| Crystal | Symmetry | Case | Theory | Volume [Å³ per atom] | lab value |
|---|---|---|---|---|---|
| Hf1 Pt1 Se6 Sn1 | No. 8 | - | r2SCAN+D3(BJ) | 24.3 | - |
| Al1 Ga3 P3 Sb1 | No. 38 | - | r2SCAN+D3(BJ) | 22.1 | - |
| In1 K2 Lu1 O4 | No. 10 | - | optB88-vdW | 15.2 | - |
| Al2 Co4 Nb1 Ni2 Ti3 | No. 8 | - | GGA-PBEsol | 12.7 | - |
| PdIn | Pm-3m | +0.75% uniaxial strain along [111] | GGA-PBEsol | 17.2 | - |
| B4 Hf1 Mo1 | No. 71 | - | r²SCAN | 9.3 | - |
| Ge1 La1 Si1 | No. 191 | - | GGA-PBEsol | 22.2 | - |
| As4 Ca3 Ga2 | No. 15 | - | PET-MAD-S 1.6 (machine-learned potential) | 24.3 | - |
| Al3 As3 Ga2 N1 P1 | No. 8 | - | GFN1-xTB (tight binding) | 19.9 | - |
| La1 N1 S1 Sr1 | No. 160 | - | PET-MAD-S 1.6 (machine-learned potential) | 22.3 | - |
| CaF2-type PtAl<sub>2</sub> | - | - | PET-OMAD-S (machine-learned potential) | 17.1 | volume 17.20 Å³/atom (diffraction) |
| Be1 Cd3 S4 | No. 215 | - | SevenNet-0 (machine-learned potential) | 22.6 | - |
| In1 La2 Te1 | No. 63 | - | GGA-PBEsol | 32.3 | - |
| Ag1 Cu7 | No. 123 | - | r2SCAN+SOC | 12.2 | - |
| Fr2 H4 Mg1 | No. 139 | - | r²SCAN | 20.6 | - |
| Nb3Ir | Pm-3n | - | PET-OMAD-S (machine-learned potential) | 16.7 | volume 16.92 Å³/atom (diffraction) |
| Au2 Cd1 Ce1 | No. 225 | - | PET-OMat-S (machine-learned potential) | 22.4 | - |
| Ca4 Po1 Te3 | No. 221 | - | revTPSS | 33.0 | - |
| Fe1 O3 Rb1 | No. 166 | - | GGA-PBEsol | 13.6 | - |
| Cd1 Cu4 O6 Sr1 | No. 25 | (001) in-plane biaxial strain of +2.4% | HSE | 13.0 | - |
| O1 Zn1 | No. 216 | (110) in-plane biaxial strain of +1.6% | vdW-DF2 | 13.3 | unstrained O1 Zn1 (P63mc): volume 11.80 Å³/atom (diffraction) |
| P1 Y1 Zn1 | No. 187 | - | SevenNet-0 (machine-learned potential) | 18.9 | - |
| Ge1 Hf1 O8 Zr2 | No. 10 | - | HSE | 11.8 | - |
| Ge1 Pd5 | No. 155 | - | HSE | 14.8 | - |
| In3 Li1 | No. 139 | - | PET-OMAD-S (machine-learned potential) | 22.6 | - |
| Cu1 In1 S2 | No. 31 | - | r2SCAN+D3(BJ)-ATM | 21.1 | Cu1 In1 S2 (I-42d): volume 21.22 Å³/atom (diffraction) |
| Zr2InAl | P4/mmm | - | BLYP | 21.6 | - |
| Hf1 Te6 Ti2 | No. 162 | - | rev-vdW-DF2 | 28.9 | - |
| Cu3 Mg1 Ni2 | No. 191 | - | EAM (force field) | 14.6 | - |
| Al2 As4 In3 Sb1 | No. 160 | - | LDA | 26.4 | - |
| Cd1 F6 Sr1 Zn1 | No. 149 | (0001) in-plane biaxial strain of +2% | GGA-PBEsol | 15.4 | - |
| Mg1 Se3 Te1 Zn3 | No. 156 | - | GGA-PBEsol | 24.7 | - |